Crystal; Symmetry; Case; Functional; Remark; Result; measured
monoclinic ordered Sn0.75Ge0.25Se2; P2/m, No. 10; -; PBE+D3(BJ); -; "smallest first-neighbour distance of germanium 2.599 angstrom; longest center-to-vertex distance in the Ge coordination polyhedron 2.631 angstrom"; -
Mn2Ni5; Immm; -; MACE-MPA-0 (machine-learned potential); -; lowest zone-center optical phonon frequency (negative if imaginary) 86.07 cm-1; -
wurtzite GaP; P63mc; +2.4% uniaxial strain along [11-20]; GFN1-xTB (tight binding); -; V/N 22.8 Å^3/atom; unstrained GaP (F-43m): volume = 20.24 Å³/atom (diffraction)
monoclinic ordered Sn0.5Si1.5GeC; Pm, No. 6; +2.4% shear strain between [001] and [010]; DFT-LDA; -; "ΔE vs. the undeformed cell 1.678 meV/atom; shear stress component 1.480 GPa"; -
monoclinic ordered Ge0.25Si0.75O2; P2/m, No. 10; -1% biaxial strain in the (010) plane; DFT (PBEsol); -; "longest center-to-vertex distance in the Ge coordination polyhedron 1.902 angstrom; strain component in the direction normal to (010) 0.572 %"; -
trigonal In6As5N; P31m, No. 157; -; DFT-LDA; without LO-TO splitting; highest Γ-point phonon frequency 495 cm-1; -
rhombohedral Zr4CN3; R-3m, No. 166; +1.2% biaxial strain in the (0001) plane; DFT (PBEsol); -; "mean density of states in a window of roughly ±0.2 eV centred on E_F 0.303 states/eV per atom; ΔE vs. the undeformed cell 5.065 meV/atom; direction-averaged in-plane stress σ_ip (positive for tension) 5.734 GPa"; -
cubic V6GaSi; Pm-3, No. 200; -4.5% biaxial strain in the (001) plane; DFT (PBEsol); -; "mean density of states in a window of roughly ±0.2 eV centred on E_F 1.141 states/eV per atom; ΔE vs. the undeformed cell 53.63 meV/atom; direction-averaged in-plane stress σ_ip (positive for tension) -17.46 GPa"; -
cubic CrGa4; Im-3m, No. 229; -; PBE+rVV10L; -; ΔH_f -0.15 eV/atom; -
cubic IrSn2; Fm-3m, No. 225; at 1 GPa; DFT (PBEsol); -; "a-axis lattice constant 6.322 angstrom; crystal density 11.30 g/cm3; nearest-neighbor distance averaged over all atoms 2.737 angstrom; smallest first-neighbour distance of tin 2.737 angstrom; longest center-to-vertex distance in the Sn coordination polyhedron 2.737 angstrom; dilatation ΔV/V -0.745 %"; IrSn2 (cF12, Fm-3m) at ambient pressure: a = 6.34 Å
monoclinic NiAl2In; P2/m, No. 10; +2.4% biaxial strain in the (001) plane; DFT (PBE); -; "longest center-to-vertex distance in the In coordination polyhedron 3.127 angstrom; strain component in the direction normal to (001) -1.333 %"; -
InScAlAs3; Imm2; -; DFT (PBEsol); -; ΔH_f -0.44 eV/atom; -